Sn₆CO [P312]
functional: PBEsol
volume: 21 Å³/atom

CuAu-type LiBi
functional: r2SCAN
bulk modulus: 38 GPa

LiOH [R3m], -3% uniaxial strain along [0001]
functional: r2SCAN
volume: 7 Å³/atom
observed: unstrained LiOH (P4/nmm): volume 9.08 Å³/atom (diffraction)

GeNBr, nanosheet
functional: r2SCAN
calculated smallest direct gap: 1.868 eV

HgZnTe2 [P3m1]
functional: PBE
remark: without LO-TO splitting
highest zone-center phonon frequency: 167 cm-1

La₂RuCoO₆ [Fm3̄m]
functional: HSE06
largest spin moment on one atom: 2.648 μB

InAlS₃ [R3̄]
functional: WC
formation energy: -1.0 eV/atom

Pb₂HfTiO₆ [P4mm], started as P4mm
functional: PBE
static dielectric constant: 107

MnHg [P4/mmm], on the lattice of PdHg
functional: PBEsol+SOC
net magnetic moment: 1.8 μB/atom

Mn₂OS [R3̄m], spins alternating (10-11) planes
functional: PBEsol
largest spin moment on one atom: 4.043 μB
energy relative to the ferromagnetic start: -133.0 meV per Mn atom

YPaO₄ [I4₁/amd]
functional: MACE-MPA-0+D3(BJ) (machine-learned potential)
remark: without LO-TO splitting
highest zone-center phonon frequency: 647 cm-1

NbWS₄ [P6̄m2], +2% uniaxial strain along [11-20]
functional: PBE+D3(BJ)
volume: 18 Å³/atom

Ru₃Pb₂Se₂ [R3̄m]
functional: MACE-MPA-0 (machine-learned potential)
volume: 20 Å³/atom

Li₆MnO₅ [I4mm]
functional: PBE+U
lattice constant a: 6.677 Å
lattice constant c: 4.695 Å

ZrGe₃O₈ [C222], -1% biaxial strain in the (100) plane
functional: PBE
volume: 12 Å³/atom

Sb₂SeTe₂, nanosheet, +1.5% biaxial strain in its plane
functional: PBEsol
lowest optical phonon at the zone centre (negative if imaginary): 49.56 cm⁻¹